Computed values

δ-TiH₂ was studied in RPBE (remark: doubtful: it includes the strain energy of another functional's geometry), where its formation energy equals -0.5 eV per atom. In the lab, TiH2 (Fm-3m) shows a formation enthalpy of -144 kJ/mol, or -0.497 eV/atom (cubic, 298 K). Al3Ga3As2P4 [Cm] was studied in PBE (remark: doubtful: it includes the strain energy of another functional's geometry), where its formation energy equals -0.5 eV per atom. Sn₂SiGeO₈ [Pmmm] was studied in PBE (remark: doubtful: it includes the strain energy of another functional's geometry), where its formation energy equals -1.5 eV per atom. InLiO [P4/mmm] was studied in PBEsol (remark: doubtful: it includes the strain energy of another functional's geometry), where its formation energy equals -1.1 eV per atom. alpha-quartz SiO₂ [P3₂21] was studied in PBEsol, where its formation energy equals -2.9 eV per atom. In experiments on SiO2 (P3221), the formation enthalpy is -910.9 kJ/mol (298 K, Kubaschewski thermochemical tables). InAlSe₃ [R32] was studied in PBE, where its formation energy equals -0.6 eV per atom. Within MACE-MPA-0 (machine-learned potential), a two-dimensional crystal of NbMoSe₄ [Pmmn] (layer number N = 1) (remark: doubtful: it includes the strain energy of another functional's geometry) is found to have a formation energy of -0.8 eV per atom. Within PBE, LuSc₃Os₈ [P3m1] is found to have a formation energy of -0.4 eV per atom. Within LDA, SnSi7C8 [Cm] is found to have a formation energy of -0.1 eV per atom. Within PBE+D3(BJ), Bi₂Sb₂S₃Te₃ [Cm] is found to have a formation energy of -0.3 eV per atom. Within PBEsol, FeCo4 [C2/m] is found to have a formation energy of 0.0 eV per atom. Within PBEsol, SnGeSeTe [R3m] is found to have a formation energy of -0.3 eV per atom. BeFeNi2 [P4/mmm] was studied in SevenNet-0 (machine-learned potential), where its formation energy equals -0.2 eV per atom. MgCdZn₃S₅ [R3m] was studied in PBE+D3(BJ) (remark: doubtful: it includes the strain energy of another functional's geometry), where its formation energy equals -1.0 eV per atom. tetragonal perovskite SrZrO₃ was studied in PBEsol, where its formation energy equals -3.4 eV per atom. In the lab, SrZrO3 (Pnma) shows a formation enthalpy of -1767.3 kJ/mol (298 K). Within PBEsol, Tl₂NiSnTe₄ [I-42m] is found to have a formation energy of -0.1 eV per atom.